| Formula | Space group | System | experiment | Method | Remark | Calculated band gap [eV] |
|---|---|---|---|---|---|---|
| m-HfO2 | - | - | band gap 5.7 eV (monoclinic) | r²SCAN | - | 4.55 |
| hexagonal KO | P-62m | - | - | HSE06@PBE | - | 4.23 |
| Hg3Zn2Se2Te3 | R3m | - | - | r²SCAN+D3(BJ) | - | 0.00 |
| tetragonal Ca2PbP2 | P-4m2 | - | - | rSCAN | - | 0.35 |
| triclinic ZrGe2S2O4 | P1 | - | - | SCAN | - | 2.75 |
| rhombohedral ordered In1.5Ga0.5O3 | R3 | (11-20)-plane biaxial strain: +2.4% | - | HSEsol | - | 2.66 |
| trigonal ordered Mg2Ge0.5Si0.5O4 | P3m1 | +3% biaxial (0001) strain at constant perpendicular cell length | - | HSE06@PBE | - | 5.30 |
| monoclinic Ti3PtSi4 | Pm | - | - | WC | - | 0.00 |
| SnGeSb4S8 | Cm | on the lattice of SnGeSb4Se8 | - | PBE | - | 0.37 |
| α-quartz SiO2 | P3221 | +2.4% biaxial (0001) strain at constant perpendicular cell length | unstrained SiO2 (quartz, P3121): band gap 9.0 eV (approximate) | HSE06@PBE | - | 7.36 |
| monoclinic Re2N3F3 | C2 | uniaxial strain ε = +1.5% along [001] | - | rev-vdW-DF2 | - | 0.00 |
| HfZrN2 | P4/nmm | +1.2% shear strain between [100] and [001] | - | PBEsol | - | 0.00 |
| trigonal WVS4 | P-3m1 | (0001)-plane biaxial strain: +2% | - | PBE+D3(BJ) | - | 0.00 |
| trigonal RbAu3Se2 | P-3m1 | (0001)-plane biaxial strain: +3.6% | - | GLLB-SC | - | 3.15 |
| tetragonal Ca3LaGe8 | P-4m2 | (100)-plane biaxial strain: +1% | - | r²SCAN | - | 0.00 |
| cubic ThPdSn | F-43m | - | - | r²SCAN | - | 0.43 |
| CaPbPI | Pmm2 | - | - | PBE0 | doubtful: the step to a band edge, which was taken from another method's bands, may not hold here | 1.12 |
| trigonal ordered Si0.5Ge0.5 | P3m1 | P = 4 GPa | Si0.5Ge0.5 (alloy, amorphous): optical gap 1.43 eV (film, hydrogenated a-Si,Ge:H, about 50 at.% Ge, magnetron sputtered, Tauc plot) | PBEsol | doubtful: the gap is so narrow that the bands may be crossed or inverted | 0.11 |
| CuAu-ordered AgInSe2 | P-4m2 | +1.5% biaxial strain in the (110) plane | unstrained AgInSe2 (I-42d): band gap 1.2 eV (powder, optical band gap) | LDA | - | 0.00 |
| tetragonal SnWO5 | I4mm | P = 1.5 GPa | - | HSE06@PBE | - | 3.93 |
| wurtzite AlP | - | - | AlP (zincblende, F-43m): band gap 2.45 eV (298 K, indirect) | PBE+D4 | - | 1.96 |
| w-BN | P63mc | +1.6% biaxial strain in the (11-20) plane, other dimensions held | unstrained BN (hexagonal, P63/mmc): band gap 6.0 eV (direct) | GW (G0W0 from PBE) | - | 6.67 |
| Sn5ZnO6 | Pmm2 | - | - | PBE+D3(BJ) | - | 0.18 |
| rhombohedral Hf6TiC7 | R-3m | - | - | PBE | - | 0.00 |